Simulation summary

CSi9 (Cm), -1.2% uniaxial strain along [001] by DFT-r2SCAN => volume 17.7 Å³/atom
LaYO3 (P-3m1), -1.6% biaxial strain in the (0001) plane by DFT (LDA) => volume 14.0 Å³/atom
TaIrO4 (P21/c), at p = 20 GPa by MACE-MPA-0 (machine-learned potential) => volume 9.9 Å³/atom
zircon-type ScPO4 (I41/amd) by DFT-PBEsol => volume 10.5 Å³/atom [lab value: volume 10.50 Å³/atom (diffraction)]
Ga2AlN3 (P3m1) by DFT-PBEsol => volume 11.1 Å³/atom
Si3C5 (P-43m) by PET-OMat-S (machine-learned potential) => volume 9.3 Å³/atom
CoVS4 (Cmmm) by DFT-PBE => volume 16.7 Å³/atom
zinc-blende ZnS (F-43m) by DFT-PBE => volume 20.2 Å³/atom [lab value: volume 20.51 Å³/atom (diffraction)]